compound	space group	case	functional	remark	result	experiment
ordered W0.5Mo0.5S1.5Te0.5	P3m1, #156	point defect Sb_Te, 1 in 4	HSEsol	doubtful	net spin magnetisation per cell 0.499 Bohr magnetons; maximum local spin moment 0.060 Bohr magnetons	-
CoNiSi2	Pmc21, #26	-	r2SCAN meta-GGA	-	density of electronic states g(E) within roughly 0.4 eV on either side of the Fermi level 0.307 states/eV per atom	-
ordered W0.75Mo0.25S2	Pmm2, #25	-	HSE06@PBE	-	computed max. energy gap near EF 1.430 eV; computed electronic gap between occupied and empty levels 1.430 eV	W0.75Mo0.25S2 (alloy, P63/mmc): optical gap 1.9 eV (1 layer, reflectance contrast at room temperature)
GaH3 (gallane)	Fd-3m, #227	-	GGA-PBE	-	heat of formation 0.24 eV/atom	-